Ce6Mg23Si (Fm-3m): theory against experiment

Volume
- calculated, r²SCAN: 25.8 Å³/atom
- measured: 25.86 Å³/atom (298 K, diffraction)